Benchmark for C3H9F5OSiTe (P21/c)

Volume: expt.: 11.71 Å³/atom (100 K, diffraction) | calculated: r²SCAN+rVV10 10.86 Å³/atom